Fe2NiPd (P4/mmm), +1.5% (001) biaxial strain by PBEsol => electronic DOS in a window of about ±0.2 eV centered on the Fermi energy 0.648 states/eV per atom, spin polarization around the Fermi energy -51.43 %, highest spin moment of any atom 2.767 μB, strain energy 4.976 meV per atom, direction-averaged in-plane stress σip (positive for tension) 4.303 GPa
Mg3CdHgSSe4 (Pm), +2.4% biaxial strain in the (001) plane, other dimensions held by PBEsol => hole effective mass mh* harmonically averaged over directions 0.238 m₀, strain energy 10.31 meV per atom, direction-averaged in-plane stress σip (positive for tension) 2.570 GPa
Ge5Si4Sn (I-4), +1% [100] uniaxial strain by PET-OMat-S (machine-learned potential) => strain energy 0.652 meV per atom, σ_uniaxial (tensile > 0) 0.930 GPa
AsNb2O10Ta (Pm) by PET-OMat-S (machine-learned potential) => incompressibility 23 GPa
IrMgO6Sr2 (Fm-3m) by LDA => E_f -2.6 eV atom⁻¹
ZnHgS2 (P-4m2) by Stillinger-Weber (force field) => minimum optical phonon frequency ω_min at the Γ point (imaginary modes negative) 93.65 cm⁻¹
α-Co (P63/mmc) by PBE => mean atomic volume 11 A^3/atom; vs measured: volume = 11.07 Å³/atom (diffraction)
La3O14Sb3V2 (P1) by r²SCAN => total magnetic moment per atom 0.0 μB/atom
HfO8Ti2V (Pm), +1.6% [100] uniaxial strain by PET-OMat-S+D3(BJ) (machine-learned potential) => strain energy 1.332 meV per atom, σ_uniaxial (tensile > 0) 2.435 GPa
AsBi2In5P2 (Cm) by PBE (remark: doubtful: it includes the strain energy of another functional's geometry) => E_f -0.1 eV atom⁻¹
AuO4Pr2 (I4/mmm) by PBEsol => mean atomic volume 14 A^3/atom
AlO6RuTi2 (R3) by PBE (remark: doubtful: the average over energy may be far from the value at the Fermi level itself, and can even change the other way) => electronic DOS in a window of about ±0.2 eV centered on the Fermi energy 0.440 states/eV per atom
stannite Cu2MnSe4Sn (I-42m) by r²SCAN => electronic DOS in a window of about ±0.2 eV centered on the Fermi energy 0.098 states/eV per atom, spin polarization around the Fermi energy 11.26 %, highest spin moment of any atom 4.159 μB
BeCdSeTe (R3m) by PBE => electronic DOS in a window of about ±0.2 eV centered on the Fermi energy 0.300 states/eV per atom, average Fermi velocity 5.377 10⁵ m/s
HfNi2Si2 (I4/mmm) by r²SCAN => electronic DOS in a window of about ±0.2 eV centered on the Fermi energy 0.484 states/eV per atom
D022 Al3Ta, under an applied pressure of 4 GPa by PBEsol => ρλ along the c-axis 41.58 10⁻¹⁶ Ω m²
BrKPSc (R3m) by MACE-MPA-0 (machine-learned potential) => incompressibility 37 GPa
Ag2TaW (Imm2) by AM05 => electronic DOS in a window of about ±0.2 eV centered on the Fermi energy 0.956 states/eV per atom, average Fermi velocity 2.690 10⁵ m/s
Sc5Al3N8 (Pm), -1.6% biaxial strain in the (001) plane by PET-OMat-S (machine-learned potential) => mean atomic volume 10 A^3/atom
Mn2SeTe (P-4m2), on the lattice of Zn2SeTe by LAK => total magnetic moment per atom 2.5 μB/atom
AlB6N7 (Fmm2), under an applied pressure of 2 GPa by PBE+D3(BJ) => average electron effective mass 0.51 m₀
CdFe2O4 (I41/amd) by HSE06 => total magnetic moment per atom 0.0 μB/atom
CuTaTe3 (Amm2) by PBEsol => density 8.598 g/cm³, average nearest-neighbour interatomic distance 2.641 angstrom, lattice parameter along the a axis 4.104 angstrom, cell length b 8.785 angstrom, cell length c 6.720 angstrom, mean distance between the Te site and its first-shell neighbors 3.078 angstrom
AsNbSe4 (Cmmm) by PBEsol => computed Eg 0.0 eV
GeSn (Pm) by rSCAN => electronic DOS in a window of about ±0.4 eV centered on the Fermi energy 0.056 states/eV per atom
Al3InN4 (C2/m) by SevenNet-l3i5 (machine-learned potential) => mean atomic volume 10 A^3/atom
LaO6Sc2Y (P-3m1) by LDA => density 5.014 g/cm³, average nearest-neighbour interatomic distance 2.087 angstrom, lattice parameter along the a axis 3.620 angstrom, cell length c 12.07 angstrom, average of the 2 shortest interatomic distances from the Sc site 2.012 angstrom
Bi4GeSnTe8, 2D sheet, uniaxial strain εxx = -1%, x ∥ shortest lattice vector by HSE06 => conduction band minimum below the vacuum level 4.1 eV
CdO6Si2Sn (C2/c), +2.4% equibiaxial strain in (001), other strain components zero by PBEsol => hole effective mass mh* harmonically averaged over directions 1.342 m₀, strain energy 8.305 meV per atom, direction-averaged in-plane stress σip (positive for tension) 4.415 GPa
AgCrO4Sc (Imma) by PBE+U => highest spin moment of any atom 2.770 μB
NbS2Se2Tl3 (Fmm2) by r²SCAN => computed Eg (direct) 1.797 eV
GaAl3N4 (Pm) by LDA => average electron effective mass 0.29 m₀